Relaxed structures from a DFT study of interstitial W in MoO3 (Pnma)

They can include metastable forms and reference structures, such as a clean host or a free molecule. Learned potentials proposed many of the starting structures, and made any amorphous part.

A periodic cell (Mo32O96W, charge +6), relaxed in r2SCAN+rVV10 with forces of up to 0.61 eV/Å left:
129
Lattice="0 7.3568 -7.8071 0 -7.3568 -7.8071 -13.7642 0 0" pbc="T T T"
Mo -5.344 0.916 -13.922
O -1.272 -0.936 -13.774
O -3.696 0.916 -13.781
O -12.527 0.912 -13.725
O -6.007 -0.96 -13.604
O -9.632 -0.456 -13.539
O -7.577 0.91 -13.549
Mo -7.966 -1.04 -13.121
Mo -1.472 -0.934 -12.032
Mo -1.472 2.761 -12.031
O -3.13 -0.935 -11.854
O -5.66 -2.751 -11.756
O -0.926 0.913 -11.765
O -3.128 2.761 -11.847
O -0.923 -2.762 -11.704
O -10.689 -2.651 -11.68
O -12.897 -0.902 -11.736
O -5.628 0.91 -11.737
O -12.898 2.731 -11.736
O -10.72 0.917 -11.542
Mo -12.346 -2.738 -11.425
O -8.022 -1.103 -11.441
O -8.037 2.929 -11.444
Mo -12.382 0.915 -11.349
Mo -5.368 -2.767 -10.016
Mo -5.371 0.912 -9.999
Mo -5.368 4.592 -10.017
O -3.723 -2.752 -9.916
O -3.728 0.91 -9.873
O -3.723 4.58 -9.913
Mo -8.327 -4.566 -9.777
O -1.301 -4.613 -9.793
O -9.973 -4.506 -9.835
O -1.242 -0.897 -9.847
O -1.238 2.722 -9.848
O -5.958 -4.615 -9.736
O -12.497 -2.747 -9.695
O -5.967 -0.935 -9.695
O -7.831 0.916 -9.718
O -5.966 2.757 -9.693
O -12.495 4.577 -9.694
O -12.569 0.914 -9.638
O -7.804 -2.799 -9.545
O -9.94 -0.93 -9.55
O -9.936 2.78 -9.537
O -7.792 4.625 -9.525
Mo -8.304 -0.894 -9.336
Mo -8.3 2.744 -9.321
Mo -1.592 -4.504 -8.093
Mo -1.48 -0.891 -8.128
Mo -1.483 2.717 -8.13
Mo -1.592 6.332 -8.093
O -10.802 -6.466 -7.952
O -3.251 -4.513 -7.955
O -3.138 -0.899 -7.972
O -3.142 2.717 -7.98
O -8.265 -5.085 -7.894
O -12.87 -4.61 -7.851
O -3.251 6.347 -7.945
O -12.888 6.434 -7.851
O -8.263 6.894 -7.887
O -5.611 -6.445 -7.822
O -0.993 -6.441 -7.777
O -5.578 -2.779 -7.815
O -0.952 -2.745 -7.826
O -12.823 -0.922 -7.806
O -5.664 0.91 -7.828
O -0.904 0.913 -7.79
O -12.824 2.753 -7.806
O -5.57 4.604 -7.81
O -0.961 4.569 -7.827
Mo -12.838 -6.442 -7.594
O -10.65 -2.845 -7.615
O -8.088 -0.899 -7.593
O -10.642 0.918 -7.641
O -8.09 2.7 -7.58
O -10.655 4.683 -7.603
Mo -12.321 -2.735 -7.517
Mo -12.309 0.917 -7.483
Mo -12.325 4.567 -7.513
W -9.261 -6.466 -7.132
Mo -5.289 -2.682 -6.1
Mo -5.322 0.911 -6.113
Mo -5.278 4.501 -6.097
O -1.276 -4.594 -5.967
O -3.646 -2.691 -5.971
O -3.676 0.914 -6.037
O -3.635 4.506 -5.97
O -7.928 -2.819 -5.938
O -1.241 -0.93 -5.945
O -1.248 2.754 -5.944
O -7.946 4.637 -5.933
O -9.635 -5.071 -5.75
O -6.005 -4.575 -5.799
O -12.605 -2.786 -5.814
O -5.934 -0.924 -5.818
O -12.538 0.916 -5.764
O -5.933 2.747 -5.819
O -12.613 4.614 -5.811
O -10.058 -0.89 -5.656
O -7.901 0.903 -5.714
Mo -8.415 -0.896 -5.635
O -10.061 2.72 -5.637
Mo -8.418 2.722 -5.611
Mo -7.98 -4.499 -5.317
Mo -1.456 -0.921 -4.225
Mo -1.456 2.748 -4.224
O -3.115 -0.905 -4.046
O -5.581 0.913 -3.982
O -3.114 2.729 -4.038
O -10.689 -2.868 -3.874
O -5.658 -2.785 -3.947
O -0.922 -2.767 -3.898
O -8.018 -1.132 -3.889
O -12.852 -0.939 -3.908
O -0.91 0.913 -3.909
O -12.849 2.766 -3.908
O -8.013 2.91 -3.879
O -10.694 0.91 -3.722
Mo -12.346 -2.79 -3.617
Mo -12.366 0.913 -3.618
Mo -5.358 0.913 -2.251
O -7.866 0.905 -2.234
O -3.718 0.913 -2.061
O -9.968 -1.017 -2.025
Mo -8.32 -0.955 -2.014
O -1.31 -0.917 -1.987
O -5.956 -0.916 -1.933
O -12.653 0.914 -1.888

A periodic cell (Mo64O192W, charge +6), relaxed in r2SCAN+rVV10 with forces of up to 0.18 eV/Å left:
257
Lattice="0 0 -15.6142 13.7642 0 -7.8071 0 -14.7136 -7.8071" pbc="T T T"
Mo 12.297 -11.948 -27.635
O 10.642 -11.952 -27.452
O 8.168 -13.796 -27.393
O 12.842 -13.794 -27.364
O 12.855 -10.129 -27.328
Mo 8.378 -13.796 -25.668
O 5.925 -13.799 -25.574
Mo 8.363 -10.12 -25.63
O 10.025 -13.794 -25.485
O 12.507 -11.977 -25.458
O 10.015 -10.114 -25.506
O 12.546 -8.289 -25.452
O 7.794 -11.974 -25.329
Mo 12.299 -11.962 -23.731
Mo 12.317 -8.302 -23.729
Mo 12.284 -4.665 -23.713
O 2.977 -13.8 -23.581
O 10.657 -8.281 -23.565
O 10.626 -4.659 -23.571
O 5.53 -12.393 -23.467
O 10.64 -11.95 -23.542
O 8.074 -6.411 -23.462
O 8.152 -13.796 -23.44
O 12.833 -13.795 -23.403
O 8.158 -10.124 -23.426
O 12.853 -10.134 -23.431
O 12.864 -6.465 -23.399
O 12.796 -2.79 -23.42
Mo 0.967 -13.794 -23.192
W 4.54 -13.801 -22.796
Mo 8.393 -13.794 -21.731
Mo 8.435 -10.004 -21.714
Mo 8.345 -6.375 -21.74
Mo 8.364 -2.742 -21.747
O 10.043 -13.793 -21.575
O 10.082 -10.032 -21.582
O 9.995 -6.394 -21.609
O 12.535 -4.6 -21.551
O 10.012 -2.781 -21.569
O 12.49 -0.917 -21.574
O 1.262 -13.795 -21.512
O 12.507 -11.945 -21.537
O 5.843 -10.118 -21.512
O 12.534 -8.295 -21.539
O 6.176 -13.793 -21.378
O 4.098 -12.433 -21.398
O 7.731 -11.919 -21.445
O 1.163 -10.139 -21.417
O 7.802 -8.25 -21.436
O 5.924 -6.392 -21.378
O 7.773 -4.563 -21.422
O 3.729 -8.195 -21.285
Mo 5.38 -8.178 -21.134
Mo 5.755 -11.826 -20.996
Mo 12.288 -11.948 -19.818
Mo 12.318 -8.266 -19.816
Mo 12.321 -4.6 -19.822
Mo 12.297 -0.927 -19.828
O 8.16 -13.795 -19.574
O 10.626 -11.934 -19.647
O 8.075 -10.134 -19.597
O 10.659 -8.232 -19.641
O 8.092 -6.418 -19.571
O 10.665 -4.607 -19.647
O 10.642 -0.922 -19.645
O 12.807 -13.794 -19.51
O 0.869 -11.982 -19.543
O 3.098 -10.231 -19.478
O 12.831 -10.115 -19.481
O 0.95 -8.295 -19.518
O 12.872 -6.426 -19.517
O 8.091 -2.744 -19.541
O 12.855 -2.746 -19.521
O 5.643 -8.348 -19.43
O 5.637 -4.466 -19.385
O 3.05 -13.788 -19.336
O 5.723 -11.837 -19.318
O 3.108 -6.41 -19.337
Mo 1.391 -13.793 -19.154
Mo 1.445 -10.139 -19.226
Mo 1.446 -6.446 -19.19
Mo 8.379 -13.795 -17.826
Mo 8.336 -10.1 -17.847
Mo 8.325 -6.425 -17.843
Mo 8.364 -2.76 -17.823
O 9.986 -10.061 -17.723
O 9.975 -6.421 -17.687
O 10.016 -2.767 -17.697
O 12.507 -0.899 -17.651
O 5.976 -13.795 -17.593
O 10.027 -13.792 -17.647
O 12.467 -11.965 -17.591
O 7.764 -8.282 -17.558
O 12.535 -8.245 -17.622
O 5.916 -6.443 -17.575
O 12.547 -4.587 -17.645
O 3.792 -0.986 -17.588
Mo 5.446 -0.962 -17.648
O 7.811 -11.96 -17.542
O 1.284 -10.156 -17.501
O 1.216 -6.451 -17.47
O 7.778 -4.588 -17.511
O 1.214 -2.746 -17.457
O 7.798 -0.904 -17.523
O 1.187 -13.793 -17.443
O 3.821 -11.962 -17.387
O 5.973 -10.151 -17.438
O 3.772 -8.341 -17.429
O 3.773 -4.587 -17.36
O 5.961 -2.723 -17.378
Mo 5.465 -11.969 -17.185
Mo 5.418 -8.29 -17.215
Mo 5.421 -4.641 -17.202
Mo 12.19 -11.843 -15.886
Mo 12.287 -8.211 -15.905
Mo 12.318 -4.575 -15.922
Mo 12.298 -0.914 -15.924
O 10.533 -11.851 -15.763
O 10.628 -8.22 -15.762
O 10.658 -4.6 -15.759
O 8.086 -13.796 -15.667
O 8.14 -10.119 -15.668
O 8.074 -6.469 -15.653
O 10.639 -0.927 -15.735
O 5.532 -0.49 -15.655
O 12.803 -13.794 -15.576
O 0.887 -11.968 -15.597
O 12.801 -10.085 -15.612
O 0.918 -8.305 -15.617
O 12.867 -6.411 -15.591
O 0.956 -4.614 -15.6
O 8.161 -2.754 -15.617
O 12.852 -2.742 -15.624
O 0.878 -0.917 -15.627
O 5.61 -8.251 -15.492
O 3.121 -6.495 -15.469
O 5.656 -4.646 -15.473
O 3.081 -13.794 -15.438
O 5.669 -12.075 -15.442
O 3.104 -10.16 -15.432
O 3.109 -2.679 -15.409
Mo 1.417 -13.794 -15.276
Mo 1.44 -10.136 -15.286
Mo 1.461 -6.481 -15.297
Mo 1.444 -2.807 -15.317
Mo 8.384 -13.796 -13.943
Mo 8.362 -10.137 -13.938
Mo 8.345 -6.504 -13.931
Mo 8.44 -2.876 -13.905
O 10.041 -13.795 -13.845
O 12.491 -11.958 -13.767
O 10.011 -10.096 -13.759
O 9.996 -6.488 -13.801
O 10.087 -2.846 -13.777
O 5.923 -10.154 -13.711
O 12.536 -8.276 -13.743
O 12.535 -4.581 -13.733
O 5.836 -2.761 -13.706
O 12.507 -0.931 -13.73
O 7.817 -11.968 -13.638
O 1.199 -10.127 -13.568
O 7.772 -8.316 -13.615
O 1.245 -6.459 -13.575
O 5.925 -6.487 -13.568
O 7.806 -4.628 -13.629
O 1.158 -2.734 -13.609
O 7.731 -0.958 -13.639
O 4.099 -0.437 -13.584
O 1.191 -13.794 -13.549
O 5.923 -13.798 -13.523
O 3.748 -11.965 -13.488
Mo 5.398 -11.951 -13.475
O 3.747 -8.312 -13.469
O 3.727 -4.691 -13.476
Mo 5.395 -8.328 -13.304
Mo 5.378 -4.704 -13.329
Mo 5.759 -1.053 -13.193
Mo 12.32 -8.275 -12.014
Mo 12.318 -4.609 -12.01
Mo 12.287 -0.927 -12.012
O 10.665 -8.269 -11.839
O 8.092 -6.461 -11.763
O 10.659 -4.647 -11.837
O 8.077 -2.743 -11.791
O 10.625 -0.941 -11.842
O 0.866 -11.955 -11.692
O 5.727 -11.852 -11.665
O 8.088 -10.137 -11.734
O 0.896 -8.277 -11.683
O 12.872 -6.449 -11.71
O 0.951 -4.579 -11.713
O 12.829 -2.76 -11.675
O 3.098 -2.638 -11.674
O 0.869 -0.891 -11.735
O 3.063 -10.116 -11.573
O 5.632 -8.411 -11.579
O 5.643 -4.529 -11.624
O 3.048 -13.797 -11.537
O 3.107 -6.467 -11.532
O 5.732 -1.039 -11.515
Mo 1.381 -13.794 -11.419
Mo 1.405 -10.107 -11.386
Mo 1.445 -6.428 -11.384
Mo 1.445 -2.734 -11.42
Mo 8.326 -6.454 -10.035
Mo 8.338 -2.778 -10.041
O 9.975 -6.459 -9.881
O 9.988 -2.817 -9.918
O 3.786 -11.895 -9.78
Mo 5.44 -11.915 -9.83
O 5.915 -6.432 -9.77
O 7.766 -4.596 -9.752
O 12.533 -4.63 -9.816
O 12.466 -0.91 -9.784
O 1.103 -13.794 -9.687
O 1.214 -10.128 -9.65
O 7.776 -8.292 -9.705
O 1.218 -6.421 -9.662
O 1.284 -2.718 -9.695
O 7.814 -0.918 -9.736
O 5.95 -10.156 -9.576
O 3.767 -8.28 -9.552
O 3.771 -4.532 -9.623
O 5.975 -2.724 -9.636
O 3.822 -0.909 -9.587
Mo 5.417 -8.232 -9.397
Mo 5.417 -4.584 -9.41
Mo 5.466 -0.906 -9.384
Mo 12.19 -1.032 -8.079
O 10.532 -1.023 -7.957
O 8.142 -2.759 -7.863
O 0.884 -11.959 -7.819
O 0.958 -8.26 -7.793
O 0.918 -4.569 -7.809
O 0.887 -0.907 -7.791
O 5.655 -8.236 -7.668
O 3.122 -6.377 -7.657
O 5.611 -4.626 -7.686
O 3.112 -10.197 -7.605
O 3.104 -2.714 -7.624
O 5.668 -0.805 -7.639
Mo 1.448 -10.067 -7.511
Mo 1.463 -6.392 -7.488
Mo 1.439 -2.738 -7.479
O 5.925 -2.726 -5.907
O 1.245 -6.415 -5.766
O 1.198 -2.747 -5.761
O 7.819 -0.911 -5.832
O 3.748 -4.565 -5.657
O 3.746 -0.914 -5.683
Mo 5.397 -0.927 -5.676
Mo 5.396 -4.55 -5.496
O 0.896 -4.598 -3.876
O 5.729 -1.04 -3.862
O 0.865 -0.92 -3.885
O 3.062 -2.757 -3.766
Mo 1.404 -2.767 -3.578

A periodic cell (Mo32O96W, charge +1, atomic moments summing to 2.8 μB), relaxed in r2SCAN+rVV10 with forces of up to 0.23 eV/Å left:
129
Lattice="0 7.3568 -7.8071 0 -7.3568 -7.8071 -13.7642 0 0" pbc="T T T"
Mo -5.352 0.998 -13.79
O -3.698 0.978 -13.824
O -1.147 -0.918 -13.734
O -7.834 0.929 -13.681
O -10.105 -0.87 -13.583
O -5.9 -0.922 -13.64
O -12.535 0.924 -13.595
Mo -8.448 -0.849 -13.472
Mo -1.44 -0.914 -12.015
Mo -1.441 2.77 -12.033
O -3.104 -1.013 -11.929
O -5.694 1.031 -11.914
O -3.099 2.775 -11.859
O -12.86 2.765 -11.751
O -5.577 -3.184 -11.723
O -0.804 -2.685 -11.671
O -12.78 -0.879 -11.71
O -8.203 -0.931 -11.726
O -0.927 0.928 -11.716
O -8.145 2.756 -11.696
O -10.605 -2.746 -11.611
O -10.632 0.968 -11.579
Mo -12.257 -2.686 -11.421
Mo -12.286 0.955 -11.413
O -6.003 -0.956 -10.058
Mo -5.451 0.899 -10.146
Mo -5.462 4.586 -10.089
O -3.796 0.881 -10.011
O -1.185 2.769 -9.875
O -3.81 4.623 -9.93
O -1.131 -4.586 -9.819
O -7.813 -2.775 -9.78
O -1.264 -0.885 -9.822
O -7.8 0.903 -9.805
O -5.957 2.74 -9.837
O -7.808 4.597 -9.78
O -10.06 -4.597 -9.678
O -12.488 -2.751 -9.703
O -3.798 -2.682 -9.74
O -10.037 -0.918 -9.673
O -12.525 0.96 -9.689
O -10.03 2.752 -9.664
O -12.531 4.572 -9.691
Mo -5.455 -2.742 -9.643
Mo -8.378 -0.927 -9.561
Mo -8.373 2.749 -9.573
Mo -8.404 -4.601 -9.525
O -5.932 -4.592 -9.518
Mo -1.411 2.761 -8.161
Mo -1.424 -4.587 -8.098
Mo -1.436 -0.893 -8.089
O -5.676 0.7 -8.108
Mo -1.439 6.42 -8.078
O -3.086 -4.566 -7.975
O -3.07 2.747 -8.004
O -5.727 4.723 -8.014
O -3.086 -0.806 -7.854
O -5.753 -6.588 -7.813
O -0.929 -6.441 -7.817
O -12.846 -4.593 -7.814
O -8.209 -4.594 -7.764
O -0.913 -2.738 -7.811
O -5.69 -2.544 -7.846
O -12.84 -0.912 -7.829
O -8.138 -0.924 -7.796
O -0.874 0.948 -7.8
O -8.137 2.743 -7.79
O -12.838 2.763 -7.782
O -0.88 4.575 -7.787
O -3.088 6.321 -7.824
O -12.849 6.439 -7.832
O -8.145 6.432 -7.777
O -10.658 -6.424 -7.685
O -10.654 -2.768 -7.688
O -10.64 0.912 -7.693
O -10.647 4.615 -7.701
Mo -12.313 -6.432 -7.512
Mo -12.308 -2.755 -7.51
Mo -12.294 0.918 -7.512
Mo -12.3 4.607 -7.513
Mo -5.829 0.84 -6.425
Mo -5.721 4.714 -6.296
O -5.894 -4.557 -6.068
O -1.216 -4.591 -5.953
Mo -5.37 -2.738 -5.972
O -3.715 -2.722 -5.986
O -6.178 2.758 -5.961
O -7.849 -2.776 -5.869
O -1.169 -0.897 -5.925
O -7.812 0.889 -5.885
O -4.137 1.403 -5.876
O -1.286 2.754 -5.858
O -4.08 4.18 -5.914
O -7.752 4.632 -5.895
O -12.529 -2.751 -5.786
O -10.088 -0.964 -5.78
O -6.027 -0.904 -5.793
O -12.511 0.917 -5.78
O -10.087 2.787 -5.801
O -12.51 4.616 -5.78
O -10.088 -4.603 -5.732
Mo -8.43 -4.601 -5.651
Mo -8.429 2.768 -5.662
Mo -8.432 -0.995 -5.631
W -4.617 2.682 -4.494
Mo -1.443 -0.905 -4.203
Mo -1.09 2.765 -4.167
O -5.665 -2.837 -4.066
O -3.105 -0.798 -4.087
O -0.925 -2.748 -3.911
O -12.779 -0.947 -3.904
O -8.217 -0.926 -3.881
O -0.795 0.858 -3.852
O -12.84 2.766 -3.926
O -8.2 2.757 -3.915
O -10.63 -2.8 -3.767
O -10.603 0.915 -3.809
O -5.606 1.319 -3.794
O -3.013 2.743 -3.732
Mo -12.285 -2.781 -3.607
Mo -12.255 0.86 -3.614
O -6.004 -0.911 -2.159
O -1.274 -0.951 -2.003
O -7.827 0.926 -1.951
O -3.8 0.826 -1.853
O -12.483 0.925 -1.896
O -10.051 -0.926 -1.846
Mo -5.46 0.87 -1.794
Mo -8.393 -0.924 -1.744

A periodic cell (Mo32O96W, charge +3, atomic moments summing to 0.9 μB), relaxed in r2SCAN+rVV10 with forces of up to 0.46 eV/Å left:
129
Lattice="0 7.3568 -7.8071 0 -7.3568 -7.8071 -13.7642 0 0" pbc="T T T"
O -4.075 1.443 -13.891
O -1.141 -0.937 -13.752
O -7.728 0.877 -13.653
O -5.84 -0.948 -13.643
O -12.522 0.896 -13.617
O -10.079 -0.956 -13.527
Mo -8.43 -0.995 -13.409
Mo -5.649 0.821 -13.402
Mo -1.443 -0.906 -12.048
O -3.115 -0.787 -11.996
Mo -1.439 2.751 -12.043
O -5.661 -2.806 -11.78
O -0.884 0.926 -11.752
O -12.85 2.75 -11.759
O -3.081 2.75 -11.756
O -0.934 -2.755 -11.728
O -12.844 -0.925 -11.71
O -8.128 -0.947 -11.69
O -5.661 0.935 -11.676
O -8.137 2.751 -11.713
O -10.67 -2.78 -11.591
O -10.65 0.918 -11.606
Mo -12.329 -2.763 -11.422
Mo -12.309 0.917 -11.42
Mo -5.355 -2.642 -10.032
O -3.712 -2.466 -9.967
O -1.289 -0.903 -9.86
O -1.179 2.753 -9.862
O -1.135 -4.603 -9.83
O -7.779 -2.813 -9.792
O -6.003 -0.914 -9.755
O -7.818 0.905 -9.76
O -3.769 0.893 -9.798
O -7.819 4.596 -9.758
O -3.769 4.609 -9.797
O -10.088 -4.606 -9.663
O -12.539 -2.78 -9.693
O -9.994 -0.955 -9.656
O -12.516 0.933 -9.697
O -10.023 2.751 -9.653
O -5.967 2.751 -9.701
O -12.517 4.57 -9.698
O -5.472 -4.605 -9.605
Mo -5.409 0.934 -9.628
Mo -5.41 4.569 -9.627
Mo -8.442 -4.606 -9.517
Mo -8.347 -0.95 -9.484
Mo -8.378 2.75 -9.476
O -3.128 -4.604 -8.187
Mo -1.141 -4.605 -8.137
Mo -1.438 -0.91 -8.122
Mo -1.43 2.751 -8.148
Mo -1.439 6.411 -8.122
O -3.095 2.751 -7.997
O -5.646 -6.275 -7.919
O -5.647 -2.935 -7.919
O -3.09 -0.946 -7.851
O -0.857 -6.496 -7.812
O -12.887 -4.606 -7.809
O -8.192 -4.607 -7.776
O -0.855 -2.715 -7.809
O -12.812 -0.904 -7.848
O -5.616 0.911 -7.798
O -0.897 0.919 -7.82
O -12.843 2.751 -7.821
O -5.615 4.593 -7.797
O -0.898 4.582 -7.818
O -12.813 6.406 -7.847
O -3.09 6.448 -7.85
O -10.636 -6.454 -7.692
O -10.636 -2.758 -7.695
O -8.125 -0.962 -7.744
O -10.631 0.933 -7.674
O -8.146 2.75 -7.747
O -10.632 4.568 -7.675
O -8.124 6.467 -7.743
W -4.81 -4.605 -7.62
Mo -12.296 -6.497 -7.526
Mo -12.296 -2.715 -7.526
Mo -12.292 0.931 -7.515
Mo -12.293 4.57 -7.515
O -4.074 -3.292 -6.085
O -6.174 -4.604 -6.008
O -1.365 -4.607 -5.994
Mo -5.325 0.973 -5.951
O -1.279 2.748 -5.959
O -1.141 -0.914 -5.945
O -7.828 0.915 -5.889
O -3.68 1.003 -5.915
O -5.942 2.75 -5.884
Mo -5.321 4.527 -5.95
O -3.676 4.492 -5.917
O -7.827 4.587 -5.891
O -10.047 -4.606 -5.774
O -12.519 -2.75 -5.809
O -7.732 -2.732 -5.847
O -5.853 -0.908 -5.838
O -12.532 0.916 -5.795
O -12.533 4.586 -5.795
O -10.078 -0.9 -5.721
O -10.035 2.752 -5.7
Mo -8.398 -4.605 -5.626
Mo -5.65 -2.677 -5.594
Mo -8.429 -0.861 -5.6
Mo -8.386 2.751 -5.586
O -3.116 -1.067 -4.189
Mo -1.444 -0.949 -4.241
Mo -1.418 2.75 -4.239
O -5.664 0.95 -3.973
O -5.66 -2.789 -3.869
O -0.884 -2.782 -3.948
O -12.845 -0.931 -3.903
O -8.13 -0.909 -3.881
O -0.934 0.9 -3.917
O -12.89 2.749 -3.921
O -3.067 2.75 -3.932
O -8.096 2.752 -3.858
O -10.649 -2.773 -3.797
O -10.67 0.924 -3.784
Mo -12.308 -2.774 -3.613
Mo -12.329 0.906 -3.614
O -3.712 0.612 -2.161
Mo -5.355 0.789 -2.225
O -1.29 -0.957 -2.052
O -7.78 0.957 -1.987
O -6.003 -0.94 -1.946
O -12.539 0.925 -1.885
O -9.994 -0.901 -1.847
Mo -8.347 -0.906 -1.676
